DFT results

When Al1 Cl1 S1 in R3m (uniaxial strain ∥ [11-20]: +0.8%) is calculated with PET-OMAD-S+D3(BJ) (machine-learned potential), the V/N is 22.0 Å^3/atom.

When Au2 Ta1 in P6/mmm is calculated with MACE-MPA-0 (machine-learned potential), the V/N is 17.3 Å^3/atom.

When Br6 Ga1 Rb1 in P1 is calculated with DFT (PBEsol), the V/N is 37.8 Å^3/atom.

When Te1 Zn1 (F-43m) is measured, the volume is 28.08 Å³/atom (diffraction). We ran optB86b-vdW on Te1 Zn1 in F-43m and found that its V/N is 28.8 Å^3/atom.

We ran MACE-MPA-0 (machine-learned potential) on C4 Cr1 Nb2 Ti1 in C2/m and found that its V/N is 10.4 Å^3/atom.

We ran r2SCAN meta-GGA on Au2 Mo1 O4 in Fd-3m and found that its V/N is 14.9 Å^3/atom.

When Cd1 I4 V1 in C2/m is calculated with vdW-DF-C09, the V/N is 33.1 Å^3/atom.

When Hf1 O8 Ti2 Zr1 in Cm (-0.8% (001) biaxial strain) is calculated with SevenNet-l3i5 (machine-learned potential), the V/N is 13.2 Å^3/atom.

We ran DFT (PBEsol) on Hf5Os4Co in P4/mmm and found that its V/N is 16.4 Å^3/atom.

When Ag1 Li1 P2 Sr2 in Pmm2 is calculated with r2SCAN meta-GGA, the V/N is 23.1 Å^3/atom.

When YAg2Sb in P63/mmc is calculated with PET-OMat-S (machine-learned potential), the V/N is 22.9 Å^3/atom.

When Ni3 Sb1 (Pmmn) is measured, the volume is 13.02 Å³/atom (diffraction). When Ni3 Sb1 in I4/mmm is calculated with OFR2, the V/N is 12.5 Å^3/atom.

When Hf1 Mg3 Rh8 in P3m1 is calculated with DFT (PBEsol), the V/N is 15.6 Å^3/atom.

When Sc3Y2Ga2N7 in R3m (-2.4% biaxial strain in the (0001) plane) is calculated with SevenNet-l3i5 (machine-learned potential), the V/N is 11.6 Å^3/atom.

We ran PET-MAD-S 1.6 (machine-learned potential) on Ge1 Rh4 Ti1 Zn2 in P4/mmm and found that its V/N is 13.7 Å^3/atom.

When Mn1 N1 Rh1 Sr2 in P4/mmm is calculated with MS0, the V/N is 22.7 Å^3/atom.

When Cd5Se4Te in Immm is calculated with r2SCAN meta-GGA, the V/N is 24.1 Å^3/atom.

We ran PET-OMat-S (machine-learned potential) on C3 Mo1 Ta1 Ti1 in P3m1 and found that its V/N is 10.6 Å^3/atom.

When Ag3 Bi1 Cs1 Rb2 Sb1 in R3m is calculated with optB88-vdW, the V/N is 34.3 Å^3/atom.

We ran DFT (PBEsol) on Be1 Mn3 Te4 in P-4m2 (remark: not the ground state) and found that its V/N is 28.1 Å^3/atom.

We ran DFT (PBEsol) on Ag1 Hf1 Zn2 in Fm-3m and found that its V/N is 16.0 Å^3/atom.

We ran PET-OMat-S (machine-learned potential) on Al1 Co5 Ga4 in P4/mmm (uniaxial strain ∥ [110]: +0.75%) and found that its V/N is 11.9 Å^3/atom.

We ran r²SCAN+D3(BJ) on Mg1 O4 Sn3 in I4mm and found that its V/N is 16.8 Å^3/atom.

We ran HSE06 hybrid DFT on C1 Cr3 in Pnma and found that its V/N is 9.3 Å^3/atom.

When PdAu3Sn6 in P3m1 (-1.6% biaxial strain in the (0001) plane) is calculated with DFT (PBEsol), the V/N is 22.8 Å^3/atom.

In the lab, unstrained HgS (F-43m) shows a volume of 25.05 Å³/atom (diffraction). When beta-HgS (+1.5% (001) biaxial strain) is calculated with DFT (PBEsol), the V/N is 25.7 Å^3/atom.

We ran DFT (PBEsol) on Cd1 Pb2 S1 Te2 in I4/mmm and found that its V/N is 29.9 Å^3/atom.

Measurements on unstrained TaC (Fm-3m) find a volume of 11.04 Å³/atom (diffraction). We ran HSE06 hybrid DFT on cubic TaC (uniaxial strain ∥ [110]: -0.8%) and found that its V/N is 11.0 Å^3/atom.

We ran DFT (PBEsol) on Cd2 Ti1 Zn1 in P4/mmm and found that its V/N is 17.5 Å^3/atom.

When Mn3NP in Cmcm (spins alternating (100) planes) is calculated with HSE06 hybrid DFT, the V/N is 13.5 Å^3/atom.

We ran SevenNet-l3i5 (machine-learned potential) on HfZrTi2V2Ru2 in P-4m2 (remark: not the ground state) and found that its V/N is 16.5 Å^3/atom.

When Hf5 Zn3 in P4/mmm (-3% (001) biaxial strain) is calculated with MACE-MPA-0 (machine-learned potential), the V/N is 19.1 Å^3/atom.